Formula & Space group & System & Theory & Remark & Result & experiment \\
\hline
chalcopyrite cadmium tin arsenide & - & +1.5% equibiaxial strain in (110) & GGA-PBEsol & - & volume 28.5 Å³/atom & - \\
Ba2C2Br & C2/c & - & r²SCAN & - & density of states within about 0.2 eV of the Fermi level 0.406 states/eV per atom & - \\
GaSbO4 & C2/m & +2.25% shear strain between [010] and [001] & GGA-PBEsol & - & energy relative to the unstrained cell 0.903 meV/atom; shear stress 1.003 GPa & - \\
trigonal Ti3SbO2 & P-3m1, #164 & at 3 gigapascals & PET-OMat-S (machine-learned potential) & - & volume 12.8 Å³/atom & - \\
β-indium monoselenide & P63/mmc, #194 & -2% equibiaxial strain in (0001) & r²SCAN+D3(BJ) & - & volume 28.9 Å³/atom & - \\
orthorhombic cupric oxide & Cmce, #64 & +0.5% [100] uniaxial strain & GGA-PBEsol & - & density of states within about 0.2 eV of the Fermi level 0.767 states/eV per atom; energy relative to the unstrained cell 0.211 meV/atom; uniaxial stress, positive in tension 0.999 GPa & - \\
tetragonal Mn2Hf2CSi2 & I4/mmm, #139 & - & HSE06 & doubtful & formation energy -0.44 eV/atom & - \\
monoclinic C2N2O6S2 & C2/c, #15 & at 4.5 gigapascals & r²SCAN+D3(BJ) & - & volume 10.8 Å³/atom & - \\
orthorhombic VFeCoPt & Pmmm, #47 & - & PET-OMat-S (machine-learned potential) & - & formation energy -0.31 eV/atom & - \\
rhombohedral BiGaSe2Te & R3m, #160 & at 8 gigapascals & rev-vdW-DF2 & - & calculated band gap 0.00 eV & - \\
triclinic C5H9Cl4Hg2NO2 & P1, #1 & - & r²SCAN+D3(BJ) & - & volume 13.3 Å³/atom & volume 13.73 Å³/atom (293 K, diffraction) \\
Ho2CN2O2 & P-3m1 & - & CAM-B3LYP & - & net magnetic moment 1.14 μB/atom & - \\
tetragonal KInSe2 & I-42d, #122 & - & HSE06 & - & lattice constant a 7.494 Å; lattice constant c 9.546 Å; density 3.863 g/cm³; mean distance to the nearest neighbour 2.763 Å & - \\
trigonal Al3InS4F4 & P3m1, #156 & - & rVV10 & - & lowest optical phonon at the zone centre (negative if imaginary) 66.02 cm⁻¹ & - \\
Pt3Ni4Sn & C2/m & - & r²SCAN & - & formation energy -0.14 eV/atom & - \\
orthorhombic Ag3Cu & Pmmn, #59 & - & LDA & - & density of states within about 0.2 eV of the Fermi level 0.304 states/eV per atom & - \\